{"formula": "Ga2Al2N3P", "sg": "Cm", "xc": "DFT-PBE", "minimum first-shell coordination distance d_min of Ga [Å]": 2.011, "longest Ga bond length in the first coordination shell [Å]": 2.228}
{"formula": "AgNS₂", "sg": "Imm2, orthorhombic", "case": "8 GPa", "xc": "PBE+D3(BJ)", "volume [Å3/atom]": 15}
{"formula": "ordered LiTa₀.₅Nb₀.₅O₃", "sg": "R3, rhombohedral", "case": "+2% equibiaxial strain in (0001)", "xc": "DFT-PBE", "strain along the (0001) plane normal [%]": -0.471}
{"formula": "lanthanum cerium bromide LaCeBr₆", "sg": "P6̄, hexagonal", "xc": "DFT-PBE", "volume [Å3/atom]": 32}
{"formula": "tantalum barium selenide TaBaSe₂", "sg": "P6̄m2, hexagonal", "xc": "DFT-PBE", "electronic DOS in a window of about ±0.2 eV centered on the Fermi energy [states/eV per atom]": 0.475, "average electron speed at the Fermi level [10⁵ m/s]": 4.897}
{"formula": "LaScAl2O6", "sg": "I-42m", "xc": "DFT-PBEsol", "CBM effective mass [m_e]": 1.30}
{"formula": "PbSi₃CGe₃", "sg": "R3m, rhombohedral", "xc": "PET-OMat-S (machine-learned potential)", "Voigt–Reuss–Hill shear modulus [GPa]": 29.40, "E_Hill [GPa]": 77.79, "C11 [GPa]": 117.9, "C12 [GPa]": 61.14, "C13 [GPa]": 46.05, "C33 [GPa]": 117.8}
{"formula": "intermetallic Co₂Ir", "sg": "I4/mmm, tetragonal", "xc": "DFT-PBE", "remark": "not the ground state", "density [g cm⁻³]": 14.07, "avg. NN distance rNN [Å]": 2.518, "cell length a [Å]": 2.629, "mean distance d_avg of the 12 nearest atoms from the Ir site [Å]": 2.617}
{"formula": "intermetallic TaW₅Mo₂", "sg": "Pm, monoclinic", "xc": "DFT-r2SCAN", "theoretical band gap Eg [eV]": 0.0}
{"formula": "GeSe", "case": "nanosheet, with the lattice vectors of GeS", "xc": "HSE06@PBE", "electron affinity [eV]": 3.5}
{"formula": "ordered Cd₀.₁₂₅Zn₀.₈₇₅Te", "sg": "R3m, rhombohedral", "case": "-1% equibiaxial strain in (0001)", "xc": "DFT-PBE", "theoretical minimum direct band gap [eV]": 0.801}
{"formula": "barium titanium tin oxide Ba₂TiSnO₆", "sg": "P4/mmm, tetragonal", "case": "-1% equibiaxial strain in (001)", "xc": "AM05", "volume [Å3/atom]": 13}
{"formula": "LiBO₂", "sg": "P2₁/c, monoclinic", "case": "-2.25% strain along the [001] axis, no transverse cell relaxation", "xc": "DFT-PBEsol", "E_strained − E_unstrained [meV/atom]": 1.351, "uniaxial stress (+ tensile, − compressive) [GPa]": -1.485}
{"formula": "ZnSnO3", "sg": "Pnma", "xc": "DFT-r2SCAN", "volume [Å3/atom]": 11}
{"formula": "indium gold oxide InAuO", "sg": "P4₂22, tetragonal", "xc": "DFT-PBE", "theoretical band gap Eg [eV]": 0.0}
{"formula": "gallium nitride GaN", "xc": "DFT-PBE", "heat of formation [eV/atom]": -0.5, "observed": "formation enthalpy -160 kJ/mol (298 K, thermochemical tables)"}
{"formula": "lanthanum iron boride LaFe₃B", "sg": "Imma, orthorhombic", "xc": "DFT-PBE", "net magnetization [Bohr magnetons per atom]": 1.0}
{"formula": "zinc tin oxide ZnSnO₂", "sg": "P4mm, tetragonal", "case": "with the lattice vectors of CdSnO₂", "xc": "HSE06@PBE", "theoretical band gap Eg [eV]": 2.1}
{"formula": "ordered Ga₀.₇₅Al₀.₂₅N", "sg": "P4̄3m, cubic", "case": "ε_[111] = +1%, uniaxial", "xc": "GFN1-xTB (tight binding)", "E_strained − E_unstrained [meV/atom]": 0.659, "uniaxial stress (+ tensile, − compressive) [GPa]": 1.659}
{"formula": "fluorite-type CoSi₂", "case": "-1.2% equibiaxial strain in (001)", "xc": "CHGNet 0.3.0 (machine-learned potential)", "volume [Å3/atom]": 13, "observed": "unstrained CoSi2 (Fm-3m): volume 12.87 Å³/atom (diffraction)"}
{"formula": "yttrium scandium gallium nitride YSc₄GaN₆", "sg": "P4mm, tetragonal", "case": "ε_[001] = +1%, uniaxial", "xc": "DFT-PBEsol", "E_strained − E_unstrained [meV/atom]": 0.702, "uniaxial stress (+ tensile, − compressive) [GPa]": 2.065}
{"formula": "KNa₂AsO₄", "sg": "I4̄2m, tetragonal", "case": "with the lattice vectors of KAg₂AsO₄", "xc": "DFT-PBEsol", "reciprocal of the direction-averaged inverse hole effective mass [m_e]": 3.731, "Voigt–Reuss–Hill shear modulus [GPa]": 21.97, "E_Hill [GPa]": 55.98, "C11 [GPa]": 94.56, "C12 [GPa]": 11.70}
{"formula": "low clinoenstatite MgSiO₃", "xc": "DFT-PBE", "minimum nearest-neighbour distance for Mg [Å]": 2.005}
{"formula": "ordered GeS₀.₂₅Se₀.₂₅Te₀.₅", "sg": "C2/m, monoclinic", "xc": "SevenNet-0 (machine-learned potential)", "heat of formation [eV/atom]": -0.1}